Simulation summary

HSE predicts that SrAt3 [P21/m, No. 11] has a theoretical band gap of 0.00 eV. HSE predicts that MgZrN2 [I41/amd] has a theoretical band gap of 1.60 eV. HSE predicts that NaSrPuCl6 [P-31c] has a theoretical band gap of 3.70 eV. HSE predicts that SrBi2S4 [R-3m, No. 166] has a theoretical band gap of 1.76 eV. HSE predicts that Cu2NiO3 [Pmmn] has a theoretical band gap of 3.23 eV. GW (G0W0 from r²SCAN) gives ZrGeTe4 [Cmc21, No. 36] a theoretical band gap of 0.78 eV. As measured, it has an optical gap of 0.5 eV (roughly, an indirect gap, at room temperature, from a Tauc plot, on bulk flakes). HSE predicts that NaAuSe2 [P21/c, No. 14] has a theoretical band gap of 1.62 eV. HSE predicts that BiCoF6 [P-1, No. 2] has a theoretical band gap of 2.95 eV.